DFT results

With r²SCAN, we obtain for K2AgMgF6 (potassium silver magnesium fluoride) [P4/mmm] a calculated band gap Eg of 0.3 eV. Calculations on BiXeF7 [P21/m] with r2SCAN+D4 yield a total magnetic moment per atom of 0.0 μ_B/atom. Calculations on IrTeCl [C2/m] with r2SCAN+D4 yield a density ρ of 8.23 g/cm^3 and an E_compound − E_competing phases of 53 meV atom⁻¹. With r2SCAN+rVV10, we obtain for rubidium calcium bromide [Pnma] a density ρ of 3.55 g/cm^3, an E_compound − E_competing phases of 6 meV atom⁻¹ and a cohesive energy of 3.71 eV/atom. With HSE, we obtain for FeVO3 (iron vanadium oxide) [Pnma] a Heyd–Scuseria–Ernzerhof (HSE06) energy gap Eg of 0.83 eV. Calculations on Ba3Pb3V4O16 (barium lead vanadium oxide) [R-3m] with r²SCAN yield a V/N of 15 Å³/atom. Calculations on Cs2NaAuBr6 (cesium sodium gold bromide) [I4/mmm] with HSEsol yield a calculated band gap Eg of 1.7 eV. Calculations on NaEuAlNbO6 [Cm] with the Hubbard-I limit (on PBEsol, with multiplets scaled to measurement) yield a mean lanthanide oxidation state in the Hubbard-I limit of 3 and a charge transfer energy ΔCT from the occupied bands to the 4f shell of 2.5 eV. Calculations on Cs2NiO3 (cesium nickel oxide) [C2/c] with r²SCAN yield a density ρ of 4.18 g/cm^3 and a cohesive energy of 3.59 eV/atom. With GGA-PBE, we obtain for 1T-platinum ditelluride a ΔEf of -0.4 eV/atom. When PtTe2 (P-3m1) is measured, the formation enthalpy is -14 kcal/mol (298 K). Calculations on HgZr5Se4 (mercury zirconium selenide) [R3m] with r²SCAN yield a ΔEf of -1.2 eV/atom. Calculations on RbGdHgS3 [Cmcm] with r²SCAN yield a density ρ of 5.37 g/cm^3, an E_compound − E_competing phases of 22 meV atom⁻¹ and a cohesive energy of 3.82 eV/atom. With PBEsol+DMFT at 600 K, paramagnetic, we obtain for TlMnO(OH)3 [C2] (double counting: following, kelvin: 600) a band gap of the paramagnetic state from DMFT of 1.7 eV, a largest PM-state long-lived site magnetic moment along one axis calculated with DMFT of 2.9 Bohr magnetons and a largest unscreened (instantaneous) local moment along one axis within DMFT of 3.11 Bohr magnetons. Calculations on sodium tetrafluoroaluminate [Cmcm] with r2SCAN+rVV10 yield a total magnetic moment per atom of 0.0 μ_B/atom. Calculations on intermetallic Hf2CuAuIn2 [P-4m2] with r²SCAN yield a V/N of 21 Å³/atom. With r²SCAN, we obtain for Y3Mn3Ga2Si (yttrium manganese gallium silicide) [P-62m] a V/N of 20 Å³/atom. With r2SCAN+rVV10, we obtain for La2Os2I (lanthanum osmium iodide) [P-3m1] a total magnetic moment per atom of 0.0 μ_B/atom. With r2SCAN+U, we obtain for GdGaWO6 [P321] (remark: the magnetic order is undecided) a site magnetic moment (max.) of 6.84 Bohr magnetons, a saturation magnetization of 0.75 T and a FM stabilisation energy against the most favourable competing order of 0.0 meV per magnetic atom. Calculations on BiCuSCl2 [Cmcm] with HSE yield a calculated band gap Eg of 1.6 eV. In the lab, BiCuSCl2 (Cmcm) shows a band gap of 1.44 eV (polycrystal, optical transmission). Calculations on TaNbCr4 [F-43m] with r²SCAN yield a V/N of 14 Å³/atom. Calculations on SrCuSeF [P4/nmm] with r2SCAN+rVV10 yield a bulk modulus of 70 GPa. With r2SCAN+U, we obtain for Ba2Co4O7 (barium cobalt oxide) [Imm2] a calculated band gap Eg of 1.3 eV. With HSE, we obtain for CsKBe2O3 (cesium potassium beryllium oxide) [C2/m] a calculated lowest direct bandgap of 3.76 eV. Calculations on K2FeTcO6 (potassium iron technetium oxide) [Fm-3m] with r2SCAN+U yield a total magnetic moment per atom of 0.0 μ_B/atom.